{"compound": "(11-20) ε′-FeH surface", "system": "6.5-Å-thick slab", "method": "GGA-PBEsol", "calculated band gap [eV]": 0.0}
{"compound": "tetragonal HgRb2GeSe4", "space_group": "I-4", "method": "GGA-PBEsol", "calculated band gap [eV]": 1.0}
{"compound": "YNiB4", "space_group": "I4/mmm", "system": "neutral Ni vacancy, 24-atom cell", "method": "LDA", "density of states within about 0.4 eV of the Fermi level [states/eV per atom]": 0.281}
{"compound": "monoclinic Al5Ir2NiCo2", "space_group": "Cm", "method": "r²SCAN", "density [g/cm³]": 9.254, "mean distance to the nearest neighbour [Å]": 2.502, "lattice constant a [Å]": 12.41, "lattice constant b [Å]": 4.128, "lattice constant c [Å]": 5.071, "β of the conventional cell [°]": 106.1}
{"compound": "cubic CoRhMgSi", "space_group": "F-43m", "method": "GGA-PBEsol", "energy of formation [eV/atom]": -0.5}
{"compound": "monoclinic Ga3AlIr2Zr2", "space_group": "Cm", "method": "GGA-PBEsol", "density of states within about 0.4 eV of the Fermi level [states/eV per atom]": 0.475, "energy of mixing from ZrIrGa2 and ZrIrAl2 in the Cmcm structure [meV/atom]": -1.477}
{"compound": "vacancy-ordered double perovskite Cs2TeCl6", "method": "PET-OMat-S (machine-learned potential)", "volume [Å³/atom]": 35, "experiment": "volume 31.65 Å³/atom (diffraction)"}
{"compound": "(11-20) rhombohedral InSbSnS surface", "space_group": "R3m", "system": "7.1-Å-thick slab", "method": "GGA-PBEsol", "ionization energy [eV]": 4.6}
{"compound": "L12 Pd3Ti", "system": "Sn substitutional on Ti (Sn_Ti), substitution level 1/8", "method": "mTASK", "remark": "doubtful: the average over energy may be far from the value at the Fermi level itself, and can even change the other way", "density of states within about 0.4 eV of the Fermi level [states/eV per atom]": 0.438}
{"compound": "(010) monoclinic Zn4HgS3Te2 surface", "space_group": "Cm", "system": "8.1-Å-thick slab", "method": "HSE", "ionization energy [eV]": 6.1}
{"compound": "Mg2ZnSSe2", "space_group": "Cmc21", "system": "(100) surface, 18.5 Å film", "method": "HISS+SOC", "remark": "doubtful: it includes the strain energy of another functional's geometry", "surface energy [J/m2]": 0.5}
{"compound": "tetragonal La4SbTe7", "space_group": "P-4m2", "system": "neutral La vacancy (V_La) (next to 9 Te), periodic cell with 24 atoms", "method": "rMS-RPBEl", "remark": "doubtful", "density of states within about 0.4 eV of the Fermi level [states/eV per atom]": 0.369}
{"compound": "orthorhombic ZnPt3La4", "space_group": "Pmm2", "system": "neutral Pt vacancy (V_Pt) (site 1 of 3), pure-element reservoirs, 32-atom supercell", "method": "r²SCAN", "defect formation energy [eV]": 2.4}
{"compound": "orthorhombic IrRuMo4W2", "space_group": "Pmmm", "method": "optB88-vdW", "remark": "doubtful: it includes the strain energy of another functional's geometry", "energy of formation [eV/atom]": 0.0}
{"compound": "triclinic AlGa6P5As2", "space_group": "P1", "method": "HSE", "calculated widest gap near the Fermi level [eV]": 2.108, "calculated gap between filled and empty levels [eV]": 2.108}
{"compound": "tetragonal VAuAg2S4", "space_group": "I-42m", "system": "neutral Au vacancy (Vac_Au), pure-element reservoirs, 32-atom supercell", "method": "GGA-PBEsol", "defect formation energy [eV]": 0.2}